formula  symmetry  case  theory  remark  result  observed
HgI  Pm-3m  -  rSCAN  -  density of states N(E) averaged over approximately EF ± 0.2 eV 0.331 states/eV per atom; avg. Fermi velocity vF 8.624 10⁵ m/s  -
ordered Sn₀.₂Si₀.₈C  P3m1, no. 156  uniaxial strain ε = +4.5% along [112̄0]  PBE+D3(BJ)  -  computed bandgap energy 0.83 eV  -
gallium(II) telluride  -  two-dimensional (2D) nanosheet  PBEsol  -  directional harmonic mean hole mass ⟨1/mh*⟩⁻¹ 2.221 m_e; in-plane ⟨Y2D⟩ 58.76 N/m  -
TiSeTe  -  two-dimensional (2D) nanosheet  PBEsol  -  work function Φ 5.22 eV  -
ZrMoS₄  P6̄m2, no. 187  -2.4% biaxial strain parallel to (0001)  PBE+D3(BJ)  -  lattice parameter a 3.257 Å; c 12.12 Å; density ρ 4.702 g cm⁻³; average distance from each atom to its closest neighbor 2.465 Å; shortest bond length from Zr to its first coordination sphere 2.507 Å; d_max from Zr to its first coordination shell 2.507 Å  -
TiHfCN  P4/mmm, no. 123  -1% biaxial strain parallel to (001)  PBE  -  density of states N(E) averaged over approximately EF ± 0.2 eV 0.275 states/eV per atom; avg. Fermi velocity vF 7.019 10⁵ m/s; total energy per atom referenced to zero strain 4.557 meV per atom; mean biaxial stress (tension positive) -6.884 GPa  -
SnGe₁₃  Cm, no. 8  -  GFN1-xTB (tight binding)  -  GH 32.02 GPa; E_VRH 83.19 GPa  -
Hf2ZrNbN4  P2/m  -  SevenNet-0 (machine-learned potential)  without LO-TO splitting  highest optical phonon frequency at Γ 524 1/cm  -
InGaPAs  Pmn2₁, no. 31  +2% biaxial strain parallel to (001)  PBE  -  total energy per atom referenced to zero strain 5.483 meV per atom; mean biaxial stress (tension positive) 1.733 GPa  -
MgZn4O5  Cm  -0.5% biaxial strain in the (100) plane  r2SCAN  -  d_max from Mg to its first coordination shell 1.960 Å; ε⊥ (normal to the (100) plane) 0.559 %  -
Sn₂GeSe₆  P3̄1m, no. 162  -  MACE-MPA-0+D3(BJ) (machine-learned potential)  -  C44 7.16 GPa; Hill-averaged Poisson ratio 0.261  -
K5NaSe3  P-62m  -  PBE  -  ΔEf -0.94 eV per atom  -
LiAgO  F4̄3m, no. 216  -  HSE06  -  computed bandgap energy 0.18 eV  -
PtNiGeSi  P2₁/m, no. 11  uniaxial strain ε = +1% along [100]  PBEsol  -  density of states N(E) averaged over approximately EF ± 0.2 eV 0.367 states/eV per atom  -
cadmium pyroantimonate  C2/m, no. 12  -  PET-MAD-S 1.6 (machine-learned potential)  -  volume per atom 15.6 Å3/atom  -
D022 Mn3Ga  I4/mmm  +3% uniaxial strain along [100]  PBE  -  density of states N(E) averaged over approximately EF ± 0.2 eV 0.710 states/eV per atom; avg. Fermi velocity vF 3.126 10⁵ m/s; spin polarisation near the Fermi level -51.19 %; maximum site-projected spin moment 3.161 μB  unstrained Mn3Ga (I4/mmm): ordered moment = 3 μB (powder, for Mn, neutron diffraction)